| Compound | Symmetry | Case | measured | Theory | Volume [Å³/atom] |
|---|---|---|---|---|---|
| face-centered cubic Mo | - | - | Mo (Im-3m): volume = 15.57 Å³/atom (diffraction) | PBEsol | 15.6 |
| Hf5PbSe8 | C2/m, monoclinic | -1% (100) biaxial strain | - | r²SCAN+rVV10 | 22.8 |